InGaSSe [R3m, rhombohedral], free-standing 2D crystal, 1L by PET-OMat-S+D3(BJ) (machine-learned potential) → enthalpy of formation -0.48 eV per atom
MgZn5O6 [Cm, monoclinic], iron-for-zinc substitution (FeZn) (site 3 of 5), 20% Fe doping by DFT (PBEsol) (remark: doubtful: the moment doesn't fit the electron count, so bands are partly filled on this k-mesh) → total spin magnetic moment of the cell 4.181 μB, largest local magnetic moment (spin contribution) 3.465 μB
argentic oxide [P42/mmc, tetragonal], lithium-for-silver substitution (LiAg), 12.5% Li doping by DFT (PBEsol) → c lattice constant 5.458 Å, average distance from the impurity site to the 4 nearest atoms 2.091 Å, change in average atomic volume -3.702 %
sulvanite Cu3VS4 [P-43m, cubic] by DFT (PBEsol) → computed band gap 1.03 eV [measured: band gap = 1.55 eV (powder, optical spectroscopy)]
In2Ga2Te2SeS, free-standing 2D crystal by DFT (PBE) → ionization energy 5.54 eV
Sb4Se3Te3 [C2/m, monoclinic], free-standing 2D crystal, 1L by rev-vdW-DF2 → enthalpy of formation -0.13 eV per atom
HfGeTiSiO8 [I-4m2, tetragonal] by DFT (PBEsol) → volume per atom 10.9 Å³ per atom
(11-20)-oriented GaBP2 surface [P3m1, trigonal], thickness t = 7.0 Å by DFT (PBEsol) → conduction band minimum below the vacuum level 4.29 eV
Ga2AlNP2 [P3m1, trigonal] by WC (remark: doubtful: it includes the strain energy of another functional's geometry) → enthalpy of formation -0.34 eV per atom
magnesium telluride [Cmc21, orthorhombic], neutral tellurium self-interstitial (Te(i)), +1.5% biaxial (10-10) strain, 32-atom supercell, Mg-rich conditions by MACE-MPA-0 (machine-learned potential) → formation energy E_f 3.08 eV
Mo3WSi8 [Immm], (010) surface, 11.7 Å film by DFT (PBE) → density of states N(E) averaged over approximately E_F ± 0.2 eV 0.335 states/eV per atom
TiVGe4 [F222, orthorhombic], neutral antisite titanium on the vanadium sublattice (Ti(V)), periodic cell with 36 atoms by r2SCAN+SOC → density of states N(E) averaged over approximately E_F ± 0.4 eV 0.403 states/eV per atom
AlBN2 [Cm], (010) surface, 6.7 Å film by PET-MAD-S 1.6 (machine-learned potential) → specific surface energy 2.18 J m-2
Ga2TeSe [R3m, rhombohedral], free-standing 2D crystal, N = 3 layers by optB88-vdW → computed E_g^dir 0.571 eV [measured: GaTe0.5Se0.5 (alloy, monoclinic, C2/m): band gap = 1.8 eV (nanostructure, photoluminescence)]
ZrNb3C4 [R-3m, rhombohedral], neutral vacancy on the niobium sublattice (VNb) (site 2 of 2), pure-element reservoirs, 32-atom supercell by PET-OMat-S (machine-learned potential) → formation energy E_f 4.60 eV
LaCI, neutral vacancy on the lanthanum sublattice (VLa) in a sheet, periodic cell with 24 atoms by DFT (PBEsol) → computed energy gap between occupied and unoccupied states 0.000 eV
NiIr [P4/mmm, tetragonal] by DFT (r2SCAN) (remark: doubtful: the cell and its end members may not have kept one structure) → alloy formation energy referenced to the Fm-3m phases of iridium and nickel 57.23 meV atom⁻¹
AlB5N6 [R3, rhombohedral], neutral vacancy on the boron sublattice (VB) (site 1 of 3), periodic cell with 48 atoms by mBJ → computed largest spacing between adjacent energy levels near the Fermi level 4.141 eV, computed energy gap between occupied and unoccupied states 0.480 eV
(11-20)-oriented caesium hexafluoroantimonate surface [R-3, rhombohedral], thickness t = 8.2 Å by DFT (PBE) → conduction band minimum below the vacuum level 4.38 eV
(110)-oriented NaAgO surface [F-43m, cubic], thickness t = 9.9 Å by MACE-MPA-0 (machine-learned potential) → specific surface energy 0.24 J m-2
In2GaAs3 [P3m1, trigonal], neutral interstitial hydrogen atom (H(i)), pure-element reservoirs, 24-atom supercell by LAK (remark: doubtful: it includes the strain energy of another functional's geometry) → formation energy E_f 1.62 eV
MnCoB2 [Pmc21, orthorhombic] by DFT (r2SCAN) → net spin moment 0.55 μB/atom [measured: Co0.5Mn0.5B (alloy, Pnma): saturation moment per atom = 0.4245 μB (VSM)]
sodium metaantimonite [C2/c, monoclinic] by MACE-MPA-0 (machine-learned potential) → Debye temperature from elastic constants 267.6 K
V2AlC MAX phase [P63/mmc], (11-20) surface, 7.2 Å film by DFT (PBEsol) → specific surface energy 3.16 J m-2